{"formula": "indium nitride", "xc": "DFT (PBEsol)", "volume [Å³ per atom]": 16, "experiment": "volume 15.39 Å³/atom (diffraction)"}
{"formula": "PtCuAsS2", "sg": "Cmc21", "xc": "PET-MAD-S 1.6 (machine-learned potential)", "volume [Å³ per atom]": 18, "experiment": "volume 17.45 Å³/atom (diffraction)"}
{"formula": "Mg5Cd2O7", "sg": "I4/mmm", "case": "-1.5% biaxial strain in the (001) plane", "xc": "PET-MAD-S 1.6 (machine-learned potential)", "volume [Å³ per atom]": 10}
{"formula": "ordered LaScSn0.5Si0.5", "sg": "I4mm, #107", "case": "-0.5% biaxial strain in the (001) plane", "xc": "MACE-MPA-0 (machine-learned potential)", "volume [Å³ per atom]": 27}
{"formula": "ZrPb", "sg": "Pnma", "xc": "PET-MAD-S 1.6 (machine-learned potential)", "volume [Å³ per atom]": 25}
{"formula": "SnZnTe2", "sg": "P-6m2", "xc": "DFT-LDA", "volume [Å³ per atom]": 33}
{"formula": "ScInB2O6", "sg": "R-3, #148", "case": "+2.4% uniaxial strain along [1-100]", "xc": "DFT (PBEsol)", "volume [Å³ per atom]": 10}
{"formula": "La3Co2", "sg": "R-3, #148", "xc": "PET-OMat-S (machine-learned potential)", "volume [Å³ per atom]": 25}
{"formula": "titanium nitride", "sg": "P63/mmc, #194", "xc": "vdW-DF-C09", "volume [Å³ per atom]": 9, "experiment": "TiN (Fm-3m): volume 9.49 Å³/atom (diffraction)"}
{"formula": "PbHgSeTe", "sg": "P63mc, #186", "xc": "PET-OMAD-S+D3(BJ) (machine-learned potential)", "volume [Å³ per atom]": 32}
{"formula": "Hf2Zr2Cr3Fe5", "sg": "P63/mmc", "xc": "DFT (PBE)", "volume [Å³ per atom]": 14}
{"formula": "IrRh", "sg": "P4/mmm, #123", "case": "-2.25% biaxial strain in the (001) plane", "xc": "PET-OMAD-S (machine-learned potential)", "volume [Å³ per atom]": 13}